First-principles data

At the DFT (r2SCAN) level, tetragonal Li2KRbSe2 (#99) (-1.5% biaxial strain in the (110) plane) shows a static permittivity of 7.8.

According to DFT-PBEsol, tetragonal WBaSe4 (#141) (+1% biaxial strain in the (001) plane) (remark: doubtful) has a static permittivity of 11.0.

At the DFT-PBEsol level, orthorhombic Zn2Mg2S3Te (#38) (-2.4% uniaxial strain along [010]) (remark: doubtful) shows a static permittivity of 8.7.

According to DFT (r2SCAN), spinel cadmium aluminum oxide has a static permittivity of 9.2.

According to DFT (r2SCAN), monoclinic ZnNaRbS2 (#15) (on the lattice of CsNaZnS2) has a static permittivity of 10.8.

According to DFT-PBEsol, β-dialuminium titanium pentaoxide (+1.2% uniaxial strain along [010]) has a static permittivity of 14.8.

According to DFT-PBEsol, orthorhombic germanium(IV) oxide (#46) (+2% uniaxial strain along [100], other dimensions held) has a static permittivity of 4.5. Experiment gives unstrained GeO2 (P42/mnm) a static permittivity of 14.5 (single crystal, in the basal plane, infrared reflectance).

At the DFT (r2SCAN) level, tetragonal KHI2 (#140) shows a static permittivity of 9.8.